α-quartz-type BeF₂, ε_biax = +0.75% in the (0001) plane by MACE-MPA-0+D3(BJ) (machine-learned potential) => frequency of the lowest Γ-point optical mode (negative values denote imaginary frequencies) 89.16 1/cm
TaTiRu₃Co₃ intermetallic [#99], ε_biax = -3% in the (001) plane by SCAN => electronic DOS in a window of about ±0.2 eV centered on the Fermi energy 1.089 states/eV per atom
tantalum tungsten silicide (TaW₃Si₈) [#71] by DFT-PBEsol (remark: doubtful: the average over energy may be far from the value at the Fermi level itself, and can even change the other way) => electronic DOS in a window of about ±0.4 eV centered on the Fermi energy 0.233 states/eV per atom
Nd6Ni2Si3 [Pm] by DFT-PBE => mean atomic volume 24 Å3/atom
GeP, two-dimensional crystal by DFT (LDA) => frequency of the lowest Γ-point optical mode (negative values denote imaginary frequencies) 63.88 1/cm
hafnium nitride (HfN) [#225], at p = 9 GPa by revPBE => electronic density of states at the Fermi level N(EF) 0.306 states/eV per atom, avg. Fermi velocity vF 10.77 10⁵ m/s
Al₂SeS, two-dimensional crystal by PBE0@PBE => calculated band gap 3.2 eV
NiAs-type MoN by revTPSS => electronic DOS in a window of about ±0.2 eV centered on the Fermi energy 0.453 states/eV per atom
Li₂SiO₃ [#36], ε_biax = -1.2% in the (001) plane by DFT-r2SCAN => hole eff. mass (directional harmonic avg.) 2.529 m_e, strain-induced change in total energy 1.895 meV/atom, mean biaxial stress (tension positive) -2.101 GPa
PtFe₅ intermetallic [#65] by MACE-MPA-0 (machine-learned potential) => frequency of the lowest Γ-point optical mode (negative values denote imaginary frequencies) 86.31 1/cm
HgGeSe2 [Pmn21], -2.4% biaxial strain in the (001) plane by DFT-PBE (remark: doubtful: it relaxed to a cell whose proportions differ from the given one's by over 8%) => mean atomic volume 25 Å3/atom
Ag [Fm-3m] by AM05 => electronic DOS in a window of about ±0.2 eV centered on the Fermi energy 0.262 states/eV per atom, avg. Fermi velocity vF 14.19 10⁵ m/s, modulus of rigidity (Hill average) 35.19 GPa, VRH Young's modulus 95.79 GPa, elastic stiffness c11 139.4 GPa, elastic stiffness c12 102.5 GPa; vs experimental value: shear modulus = 29 GPa (polycrystal, cast block, average over directions, torsion), Young's modulus = 83 GPa (fcc), C11 = 124 GPa (single crystal, 300 K), C12 = 89.7 GPa (single crystal, 293 K, isothermal)
Zr₈CN₇ [#12], +3.6% uniaxial strain parallel to [100] by DFT-PBE => electronic DOS in a window of about ±0.4 eV centered on the Fermi energy 0.312 states/eV per atom, strain-induced change in total energy 16.28 meV/atom, axial stress under uniaxial loading (tensile positive) 11.99 GPa
lanthanum gadolinium oxide (LaGdO₃) [#156] by DFT-PBEsol => formation energy per atom -3.5 eV atom⁻¹
Fe2CoMn [R3m], -1.5% biaxial strain in the (0001) plane by DFT-PBE (remark: doubtful) => calculated band gap 0.0 eV
HgCdTe2 [P-4m2] by MACE-MPA-0 (machine-learned potential) => mean atomic volume 37 Å3/atom
In₂PAs [#115] by PET-OMAD-S (machine-learned potential) => mean atomic volume 27 Å3/atom
MoSeTe [#160], ε_biax = +2.4% in the (0001) plane by PET-OMat-S+D3(BJ) (machine-learned potential) => mean atomic volume 22 Å3/atom
SbTaC2 [P63mc] by PET-OMat-S (machine-learned potential) => formation energy per atom 0.6 eV atom⁻¹
indium gallium phosphide (In₂GaP₃) [#156] by r²SCAN+D4 => mean atomic volume 24 Å3/atom
barium zirconium tin oxide (Ba₂ZrSnO₆) [#123] by LAK => mean atomic volume 15 Å3/atom
cesium potassium telluride (CsKTe) [#216] by DFT (LDA) => formation energy per atom -1.0 eV atom⁻¹
hafnium vanadium titanium oxide (HfVTi₂O₈) [#35], ε_biax = +0.5% in the (100) plane by DFT-PBEsol => magnetic moment per atom 0.1 μB/atom
GeSi3 [C2], -3% biaxial strain in the (001) plane by GFN1-xTB (tight binding) => mean atomic volume 23 Å3/atom
tungsten molybdenum selenide (W₃MoSe₈) [#25], ε_biax = +1.5% in the (010) plane by PBE+D3(BJ) => length of lattice vector a 3.326 Å, unit-cell parameter b 12.68 Å, lattice constant c 5.762 Å, density 8.738 g/cm³, avg. NN distance rNN 2.540 Å, shortest Se nearest-neighbour distance 2.536 Å
TaNb3N4 [P3m1], at 6 GPa by DFT (LDA) => mean atomic volume 10 Å3/atom
rhodochrosite (MnCO3) [R-3c] by DFT-PBE => largest single-site spin moment (m_max) 4.194 Bohr magnetons; vs experimental value: ordered moment = 5 μB (calcite, for Mn)
PbTiO2Se [P4/mmm], on the lattice of PbTiO2S by DFT (LDA) => calculated band gap 0.0 eV
cesium zinc chloride (Cs₄ZnCl₆) [#229] by PET-MAD-S 1.6 (machine-learned potential) => formation energy per atom -2.0 eV atom⁻¹
zinc vanadium oxide (Zn₃V₂O₈) [#64], ε_biax = +2.4% in the (100) plane by DFT-r2SCAN => strain-induced change in total energy 8.626 meV/atom, mean biaxial stress (tension positive) 5.309 GPa
VGe₂Sb [#160], ε_biax = -0.8% in the (0001) plane by DFT-PBEsol => electronic DOS in a window of about ±0.2 eV centered on the Fermi energy 0.754 states/eV per atom, avg. Fermi velocity vF 2.540 10⁵ m/s, strain-induced change in total energy 1.095 meV/atom, mean biaxial stress (tension positive) -0.987 GPa
TaSiC₂ [#6] by DFT-PBE => mean atomic volume 12 Å3/atom